Calculated properties

formula, space group, case, method, remark, volume [Å³ per atom], observed
ZrNbGa2Sb2, "P4mm, no. 99", -, r²SCAN, -, 20, -
Rh5Co, P4/mmm, -, r²SCAN, doubtful, 13, -
Ta3NbAs4S4, "Pm, no. 6", -, GGA-PBEsol, -, 17, -
Ta5As2P3, "P-6m2, no. 187", -, PET-OMat-S (machine-learned potential), -, 17, -
GePSe, "P-1, no. 2", -, HSE06+D3(BJ), -, 22, -
Li, Im-3m, -, r²SCAN, -, 21, "volume 21.05 Å³/atom (20 K, diffraction)"
Zn3Y, "Pm-3m, no. 221", -, r²SCAN, -, 19, Zn3Y (Pnma): volume 18.62 Å³/atom (diffraction)
YScIn2N4, R-3m, +0.8% uniaxial strain along [0001], GGA-PBEsol, -, 13, -